First-principles data

## ZrS₂, atomically thin sheet, uniaxial strain εxx = +2%, x ∥ shortest lattice vector
DFT-LDA results
conduction band minimum below the vacuum level: 5.50 eV

## orthorhombic Ni₂GeSi [Pmn2₁]
PET-OMat-S (machine-learned potential) results
remark: without LO-TO splitting
highest phonon wavenumber at q = 0 (without LO–TO splitting): 384 cm⁻¹

## wurtzite AlAs [P63mc], +1.5% uniaxial strain along [1-100], other dimensions held
HSE06 hybrid DFT results
calculated band gap: 2.31 eV
experiment: unstrained AlAs (zincblende, F-43m): band gap 2.13 eV (300 K)

## monoclinic LiCu₄BiO₄ [C2]
MACE-MPA-0 (machine-learned potential) results
Voigt–Reuss–Hill shear modulus: 16.20 GPa
aggregate Young's modulus Y (VRH): 43.85 GPa

## CoPd [R-3m]
DFT (PBE) results
DOS near EF (about ±0.2 eV): 1.134 states/eV per atom
average electron speed at the Fermi level: 3.451 10⁵ m/s
electron spin polarization in an energy window around EF: -74.80 %
maximum spin magnetic moment on a single atom: 1.958 μB
experiment: Co0.5Pd0.5 (alloy, Fm-3m): ordered moment 1.97 μB (for Co, magnetic diffuse neutron scattering)

## Mo₃S₄Te₂, atomically thin sheet, uniaxial strain εxx = +1.6%, x ∥ shortest lattice vector
DFT (PBEsol) results
in-plane lateral strain: -0.354 %

## rhombohedral SnSi₄C₅ [R3m]
SCAN results
remark: doubtful: it includes the strain energy of another functional's geometry
enthalpy of formation: 0.01 eV atom⁻¹

## orthorhombic ZrNiSi₂ [Pmn2₁], uniaxially strained by +3% along [001], zero transverse strain
DFT (PBE) results
DOS near EF (about ±0.2 eV): 0.330 states/eV per atom
strain energy: 8.122 meV per atom
uniaxial stress (+ tensile, − compressive): 5.423 GPa

## orthorhombic Hf₃ZrN₄ [Cmmm], +1.5% equibiaxial strain in (001)
DFT (PBE) results
calculated band gap: 0.00 eV

## WS3 [Pm-3m]
TPSS results
elastic stiffness c44: 23.40 GPa

## cubic Al₃InN₄ [Pm3̄m]
DFT-LDA results
ε(0): 41.1

## cubic ZnS [F4̄3m], keeping the ZnSe lattice
PET-MAD-S 1.6 (machine-learned potential) results
incompressibility: 39 GPa
experiment: unstrained ZnS (zincblende, F-43m): bulk modulus 76 GPa